Computed values

| Formula | Space group | System | measured | Theory | Remark | Result |
|---|---|---|---|---|---|---|
| Al3SbAs2 | No. 119 | - | - | DFT (PBEsol) | - | calculated bandgap 1.09 eV |
| Cu2HfAs2 | No. 164 | - | - | DFT-LDA | - | D(E) averaged from about 0.2 eV below to about 0.2 eV above EF 0.152 states/eV per atom |
| InAl5N6 | P3m1 | - | - | hybrid DFT (HSE06) | - | volume 11.2 Å3/atom |
| Cs2TiBr5I | I4mm | +0.5% biaxial strain in the (110) plane | - | r2SCANh+SOC | - | calculated bandgap 1.87 eV |
| B2 AlPt | Pm-3m | - | AlPt (P213): density 12.8 g/cm³ (X-ray) | DFT (PBEsol) | - | mass per unit volume 12.87 g/cc; average nearest-neighbor distance ⟨dNN⟩ 2.650 Å; unit-cell parameter a 3.060 Å; average distance from the Al site to its 8 nearest neighbors 2.650 Å |
| KNa2TlBrCl3 | No. 6 | - | - | hybrid DFT (HSE06) | - | formation energy per atom -1.70 eV/atom |
| CrMnAl | No. 107 | - | - | TM | - | D(E) averaged from about 0.2 eV below to about 0.2 eV above EF 0.520 states/eV per atom; average vF 3.214 10⁵ m/s |
| FePtNi | No. 107 | +1.6% biaxial strain in the (110) plane | - | SCAN | - | D(E) averaged from about 0.2 eV below to about 0.2 eV above EF 0.683 states/eV per atom; average vF 4.708 10⁵ m/s; spin polarization near the Fermi level -52.84 %; maximum local spin moment 3.173 μB |
| KCuC2 | No. 131 | - | highest zone-centre phonon 1959 cm⁻¹ (powder, Raman) | PET-OMat-S (machine-learned potential) | without LO-TO splitting | highest-frequency Γ mode without LO–TO splitting 1979 cm-1 |
| vacancy-ordered double perovskite Rb2TiCl6 | - | - | - | B3PW91 | - | calculated bandgap 3.81 eV |
| Ca6HfSe5S3 | No. 42 | - | - | DFT (PBEsol) | - | volume 25.2 Å3/atom |
| W3SnS6Se2 | No. 156 | - | - | rVV10 | - | elastic stiffness coefficient c33 55.28 GPa; elastic stiffness coefficient c44 4.32 GPa; Poisson's ratio (Voigt–Reuss–Hill average) 0.306 |